First-principles data

Formula; Symmetry; System; measured; Functional; Remark; Result
SO2; Aea2; at 2 GPa; -; HSE06+BSE; -; "ground-state direct-exciton binding energy 3.270 eV; lowest dipole-allowed exciton energy 1.689 eV"
Y2TeS; R-3m, rhombohedral; -; -; optB88-vdW; -; "DOS within ~0.2 eV of EF 0.375 states/eV per atom; average Fermi velocity 3.610 10⁵ m/s"
Zn3Al; C2/m, monoclinic; (010)-plane biaxial strain: +2%; -; HISS; -; DOS within ~0.2 eV of EF 0.266 states/eV per atom
Ca2Au3Ga; Pmm2; -; -; DFT-r2SCAN; -; Debye temperature from elastic wave velocities 179.1 K
Hf2SnGeO8; Cmm2, orthorhombic; -; -; DFT-r2SCAN; -; calculated bandgap 3.22 eV
Ga4AlAs5; I-4m2, tetragonal; -; -; DFT-r2SCAN; -; minimum optical phonon frequency ω_min at the Γ point (imaginary modes negative) 63.27 1/cm
eta-AuSn4; Ccce, orthorhombic; under uniaxial strain of +1.6% in the [100] direction, other dimensions fixed; -; DFT-PBEsol; -; "DOS within ~0.2 eV of EF 0.461 states/eV per atom; uniaxial tensile stress (negative in compression) 1.429 GPa"
KPtO6I; P312, trigonal; (11-20)-plane biaxial strain: -0.75%; -; DFT (LDA); -; volume 14.9 Å3/atom
15R-SiC; R3m; +0.8% biaxial strain in the (11-20) plane; unstrained SiC (cubic, F-43m): smallest direct gap 6.0 eV (300 K); vdW-DF-C09; -; calculated lowest direct bandgap 3.132 eV
In3AlS6; Cm, monoclinic; under 2 GPa pressure; -; DD-RSH-CAM; -; calculated lowest direct bandgap 2.266 eV
Pt6Cd3Ag; Pm, monoclinic; -; -; PET-MAD-S 1.6 (machine-learned potential); -; E_form -0.15 eV per atom
YScHf; I4mm, tetragonal; -; -; optB88-vdW; -; E_form 0.09 eV per atom
SrMg2Bi2; I4/mmm, tetragonal; -; -; DFT-HSE06; -; "absorption edge at α = 10 μm⁻¹ 1.852 eV; R at 589 nm 44.26 %; index of refraction n for 589 nm light 4.645; optical constant k at λ = 589 nm 1.210; index of refraction n for 193 nm light 0.848; optical constant k at λ = 193 nm 2.089"
delta-Ni2Al3; -; -; -; DFT-HSE06; -; volume 13.5 Å3/atom
MgGeO3 ilmenite; -; +0.5% [0001] uniaxial strain; unstrained MgGeO3 (Pbca): optical gap 5.68 eV (polycrystal, 295 K, diffuse reflectance); ωB97X; -; calculated bandgap 11.09 eV
W2IrNi; P4/mmm, tetragonal; -; -; DFT (LDA); -; volume 13.6 Å3/atom
Cd4TeSe3; Pm-3m, cubic; -; -; WC; -; calculated bandgap 0.00 eV
Ca2MgNP; P4/mmm, tetragonal; -; -; DFT-r2SCAN; -; "density 2.654 g cm⁻³; avg. NN distance rNN 2.407 Å; a-axis lattice constant 4.764 Å; c 4.119 Å; avg. NN distance at the P site (12 neighbors) 3.222 Å"
Ag2Au2SnPbO4; C2; +1% biaxial strain in the (001) plane, other dimensions held; -; DFT-PBEsol; doubtful; "average ε∞ 9.404; polarization-averaged long-wavelength refractive index 3.067"
Na2HgBi; Cmcm, orthorhombic; -; -; SevenNet-0 (machine-learned potential); doubtful: it relaxed to a cell whose proportions differ from the given one's by over 8%; "shear modulus (VRH average) 5.93 GPa; E_Hill 15.85 GPa; Voigt-Reuss-Hill Poisson ratio ν_VRH 0.336; polycrystalline longitudinal sound velocity 1.964 km/s; aggregate shear-wave velocity VS 0.975 km/s; Debye temperature from elastic wave velocities 104.5 K"
dolomite-type SrMgC2O6; -; -; -; mBEEF; -; calculated lowest direct bandgap 6.000 eV
MnP-type PdSi; -; (100)-plane biaxial strain: -2.4%; -; DFT-r2SCAN; doubtful; E_strain 13.30 meV per atom
half-Heusler MgPtSn; -; -; -; DFT (LDA); -; "DOS within ~0.2 eV of EF 0.418 states/eV per atom; average Fermi velocity 9.808 10⁵ m/s; shear modulus (VRH average) 32.11 GPa; E_Hill 87.01 GPa; elastic stiffness constant C11 145.8 GPa; elastic stiffness constant C12 77.17 GPa"
Mg4Mn4SiGe3; I4mm, tetragonal; -; -; SevenNet-0 (machine-learned potential); -; "aggregate shear-wave velocity VS 2.021 km/s; Debye temperature from elastic wave velocities 268.5 K"